Simulation summary

Compound  Symmetry  System  Theory  Result  observed
MnNiAl  #194  -  PBE  lattice constant a 4.134 Å; lattice constant c 5.138 Å; density 6.141 g/cm³; mean distance to the nearest neighbour 2.448 Å; shortest distance between two atoms 2.387 Å  -
Al2SbAs  #115  -  PBE  lattice constant a 4.229 Å; lattice constant c 5.989 Å; density 3.886 g/cm³; mean distance to the nearest neighbour 2.560 Å; mean distance from Al to its 4 nearest neighbours 2.592 Å  -
InGaAlAs3  #156  -  HSE06  computed widest gap near the Fermi level 0.767 eV; computed gap between filled and empty levels 0.767 eV  -
Hf2ZrN2  R-3m  Ti substituting for Zr, 25% Ti  PBE  lattice constant a 3.221 Å; lattice constant c 23.26 Å; mean distance from the doped site to its 6 nearest neighbours 2.242 Å; change in volume per atom -1.748 %  -
GeSi7  #215  -  PBEsol  lattice constant a 5.468 Å  -
Cs2TiCl6  Fm-3m  (111) surface, 5.9 Å film  HSE06  computed band gap 3.77 eV  Cs2TiCl6 (Fm-3m): optical gap = 2.54 eV (film, optical absorption onset)
rock-salt LaSb  Fm-3m  (110) surface, 6.8 Å film  PBE  density of states within about 0.2 eV of the Fermi level 0.544 states/eV per atom  -
CoNiSi  #216  (110) slab, 7.6 Å slab  PBEsol  work function 4.29 eV  -